{"formula": "CsSrBr3 (cesium strontium bromide)", "sg": "P1", "case": "at 4 gigapascals", "xc": "PBE", "length of lattice vector a [angstrom]": 5.708, "b [angstrom]": 5.708, "cell length c [angstrom]": 5.708, "mass per unit volume [g cm⁻³]": 4.109, "average nearest-neighbour interatomic distance [angstrom]": 3.086, "shortest Sr–X distance (X in the first shell) [angstrom]": 2.854}
{"formula": "Cs2MnSnTe4", "sg": "Fddd", "xc": "r2SCAN", "hole conductivity effective mass (directional harmonic mean) [m₀]": 0.469, "max. atomic spin moment m_s [μ_B]": 4.356}
{"formula": "SrPbSn2O6", "sg": "I-42m", "xc": "PBEsol", "conduction-band effective mass [m₀]": 0.43}
{"formula": "BAl3Sb2As2", "sg": "Amm2", "xc": "PBEsol", "bulk elastic modulus [GPa]": 67}
{"formula": "TaW", "sg": "Cmmm", "xc": "LDA", "bulk elastic modulus [GPa]": 280}
{"formula": "TiTa", "sg": "Pm-3m", "xc": "PW91", "remark": "doubtful: it includes the strain energy of another functional's geometry", "energy difference ΔE with respect to the P-6m2 phase [meV atom⁻¹]": -37.45}
{"formula": "CdZnS2", "sg": "P63mc", "xc": "GW (G0W0 from PBE)", "theoretical E_g^dir [eV]": 2.311}
{"formula": "MnBi2Se2Te2", "sg": "R3m", "case": "-1% biaxial strain parallel to (0001)", "xc": "PBE+D3(BJ)", "total magnetic moment per atom [μ_B/atom]": 0.7}
{"formula": "HfZrN2", "sg": "P-6m2", "case": "+1.5% biaxial strain parallel to (10-10)", "xc": "LDA", "density of states within about 0.2 eV of the Fermi energy [states/eV per atom]": 0.275}
{"formula": "HfTi3O8", "sg": "P-4m2", "case": "on the lattice of HfZr3O8", "xc": "PBEsol", "minimum optical phonon frequency ω_min at the Γ point (imaginary modes negative) [cm-1]": -163.9, "mean high-frequency relative permittivity": 7.800}
{"formula": "VNbS4", "case": "sheet", "xc": "LDA", "density of states within about 0.2 eV of the Fermi energy [states/eV per atom]": 0.882}
{"formula": "ScMnSi", "sg": "P-62m", "case": "spins antiparallel between neighbouring (0001) planes", "xc": "PBEsol", "density of states within about 0.4 eV of the Fermi energy [states/eV per atom]": 0.789, "max. atomic spin moment m_s [μ_B]": 1.988, "energy difference ΔE with respect to the ferromagnetically initialised state [meV per Mn atom]": 93.22}
{"formula": "orthorhombic tridymite (silicon(IV) oxide)", "sg": "C222_1", "case": "uniaxial strain ε = +1.5% along [010]", "xc": "PBEsol", "remark": "doubtful", "hole conductivity effective mass (directional harmonic mean) [m₀]": 2.564}
{"formula": "In2GaPAs2", "sg": "Cm", "case": "+1% strain along [001], no Poisson relaxation", "xc": "PBE", "remark": "doubtful: so small a gap may close between the k-points", "theoretical bandgap [eV]": 0.1}
{"formula": "Ba3ZrSn2O9", "sg": "Pmm2", "case": "at the lattice parameters of Ba3ZrTi2O9", "xc": "r2SCAN", "conduction-band effective mass [m₀]": 0.30}
{"formula": "ZrZn2Ga", "sg": "P4/mmm", "xc": "MACE-MPA-0 (machine-learned potential)", "heat of formation [eV/atom]": -0.4}
{"formula": "yavapaiite-type BaGeP2O8", "sg": "C2/m", "case": "uniaxial strain ε = -3% along [100]", "xc": "PBEsol", "V/N [Å³/atom]": 13, "lab value": "unstrained BaGeP2O8 (C2/m): volume 12.95 Å³/atom (293 K, diffraction)"}
{"formula": "Sr2HfSnO6", "sg": "P4/mmm", "xc": "PBEsol", "mass per unit volume [g cm⁻³]": 6.919, "average nearest-neighbour interatomic distance [angstrom]": 2.201, "length of lattice vector a [angstrom]": 4.096, "cell length c [angstrom]": 8.130, "average distance from the Sn site to its 6 nearest neighbors [angstrom]": 2.037}
{"formula": "NaCuTaNbO6", "sg": "R3", "xc": "SevenNet-l3i5 (machine-learned potential)", "remark": "without LO-TO splitting", "highest Γ-point phonon frequency [cm-1]": 847}
{"formula": "SnGe2SiO8", "sg": "Pmmm", "case": "-0.75% biaxial strain in the (001) plane", "xc": "PBE", "ε_s": 16}
{"formula": "Zn4As2S", "sg": "P4/mmm", "xc": "LDA", "density of states within about 0.2 eV of the Fermi energy [states/eV per atom]": 0.327}
{"formula": "perovskite-type LaRh3B", "xc": "r2SCAN", "density of states within about 0.2 eV of the Fermi energy [states/eV per atom]": 0.691}
{"formula": "nickeline (nickel monoarsenide)", "sg": "P6_3/mmc", "case": "at 7.5 gigapascals", "xc": "PBEsol", "density of states within about 0.2 eV of the Fermi energy [states/eV per atom]": 0.504, "mean magnitude of the group velocity on the Fermi surface [10⁵ m/s]": 6.080, "melting temperature T_m [K]": 1327, "lab value": "NiAs (hexagonal, P63/mmc) at ambient pressure: melting point 967 °C"}
{"formula": "NaLuS2", "sg": "R-3m", "xc": "HSE06@PBE", "theoretical E_g^dir [eV]": 4.368}